Q: What does OFR2 give for Sn3CoBa (I4mm) (under +2.4% shear between [110] and [001])?
A: The calculated band-gap energy is 0.0 eV.

Task: estimate the LAK result for SnGaFe4Os2 (Amm2).
Answer: calculated band-gap energy 0.0 eV

Task: estimate the vdW-DF-C09 result for RuPt (P4/mmm) (+1.12% shear strain between [001] and [100]).
Answer: N(E) within ~0.2 eV of EF 1.365 states/eV per atom, mean Fermi speed 4.763 10⁵ m/s, energy relative to the unstrained structure 1.248 meV per atom and shear stress τ 2.433 GPa

Task: estimate the PBEsol result for ZnNi8 (I4/mmm) (ε_[110] = -1%, uniaxial).
Answer: magnetic moment per atom 0.4 Bohr magnetons per atom

Task: estimate the WC result for Pt7Mn (Cmmm).
Answer: magnetic moment per atom 0.5 Bohr magnetons per atom

Task: estimate the rMS-RPBEl result for NiCs2F5 (P4/mmm).
Answer: largest local spin magnetic moment μ_spin 0.774 μB

Q: What does r2SCAN+rVV10 give for CuCl2 (P21/c)?
A: The bulk modulus is 25 GPa.

Task: estimate the rVV10 result for W3VS6Se2 (P3m1).
Answer: magnetic moment per atom 0.1 Bohr magnetons per atom

Q: What does AK13 give for WSc6O12 (R-3) (under an applied pressure of 4.5 GPa)?
A: The calculated smallest valence-to-conduction band gap at the same k-point is 3.640 eV.

Q: What does SevenNet-l3i5 (machine-learned potential) give for Ni3Fe2Ge (P-3m1)?
A: The volume per atom is 12 Å³/atom.

Q: What does PBE give for Fe5Ho4Si3 (P4mm)?
A: The ΔHf is -0.5 eV atom⁻¹.

Q: What does MVS give for CuNi2Co7 (P3m1) (ε_[0001] = -3.6%, uniaxial)?
A: The magnetic moment per atom is 1.4 Bohr magnetons per atom.

Task: estimate the evGW0@r2SCAN result for Hg2GeTe4 (I-42m).
Answer: calculated band-gap energy 1.3 eV
Measurements on Hg2GeTe4 (I-4) find a band gap of 0.4 eV (polycrystal, Goldsmid-Sharp estimate from the measured Seebeck maximum).

Task: estimate the PBEsol result for Mn8Co10NiPd (I4/mmm).
Answer: unit-cell parameter a 3.952 Å, unit-cell parameter c 28.56 Å, crystal density 8.887 g/cm^3, mean nearest-neighbour (NN) spacing 2.415 Å, distance from nickel to the closest atom in its first coordination shell 2.539 Å and first-shell Ni bond distance (max.) 2.902 Å

Q: What does M06-2X give for rhombohedral WS2 (ε_[1-100] = +0.5%, uniaxial)?
A: The calculated band-gap energy is 3.7 eV.
Experiment gives unstrained WS2 (3R, R3m) an optical gap of 2.07 eV.

Q: What does rev-vdW-DF2 give for InY3Te6 (R3m)?
A: The ΔHf is -1.1 eV atom⁻¹.

Q: What does r²SCAN give for MgLaAgSn2 (I-4m2)?
A: The ΔHf is -0.5 eV atom⁻¹.

Q: What does r²SCAN give for Mg4La2AuAg (Amm2) (Amm2 order with 67% unlike pairs)?
A: The unit-cell parameter a is 8.158 Å, the unit cell dimension b is 4.625 Å, the unit-cell parameter c is 10.56 Å, the crystal density is 5.665 g/cm^3 and the mean nearest-neighbour (NN) spacing is 2.858 Å.

Q: What does HISS give for Cr3Au5 (Cmmm) (at 4 GPa) (remark: not the ground state)?
A: The magnetic moment per atom is 1.7 Bohr magnetons per atom.

Task: estimate the HSE06 result for Ag4Cu4Ru (I4/mmm).
Answer: magnetic moment per atom 0.2 Bohr magnetons per atom

Task: estimate the r2SCAN+SOC result for Sc5Ge3 (P63/mcm) ((0001) plane strained biaxially by -1.5%).
Answer: volume per atom 20 Å³/atom

Q: What does PBEsol give for Cd3MgS3Se (Pmmm) ((100) plane strained biaxially by +0.75%)?
A: The N(E) within ~0.2 eV of EF is 0.078 states/eV per atom, the energy relative to the unstrained structure is 0.816 meV per atom and the half-trace of the in-plane stress tensor (compression negative) is 1.020 GPa.

Q: What does PBEsol give for Ni4W (I4/m)?
A: The ΔHf is -0.1 eV atom⁻¹.

Task: estimate the MACE-MPA-0+D3(BJ) (machine-learned potential) result for Cd2SO4 (P2/c) (remark: doubtful).
Answer: ΔHf -1.4 eV atom⁻¹

Task: estimate the vdW-DF3-opt1 result for SnGa4Ca5 (P4/mmm) (remark: doubtful: it includes the strain energy of another functional's geometry).
Answer: ΔHf -0.5 eV atom⁻¹

Task: estimate the SG4 result for Al7Pt5 (Amm2).
Answer: volume per atom 15 Å³/atom

Task: estimate the PBEsol result for CuFeMn8Ti10 (I4/mmm).
Answer: bulk modulus 194 GPa

Task: estimate the HSE06 result for HgLiRbTe2 (I-4m2) (keeping the CsLiHgTe2 lattice).
Answer: calculated smallest valence-to-conduction band gap at the same k-point 1.403 eV

Q: What does r²SCAN give for Hf3GaN2 (Immm)?
A: The volume per atom is 14 Å³/atom.

Task: estimate the PBEsol result for Hg8Ge (I4/mmm).
Answer: volume per atom 23 Å³/atom

Q: What does PBEsol give for Ta3Hg (Pm-3n)?
A: The bulk modulus is 197 GPa.

Q: What does LDA give for Hf5Se3S (Cm)?
A: The N(E) within ~0.2 eV of EF is 0.474 states/eV per atom.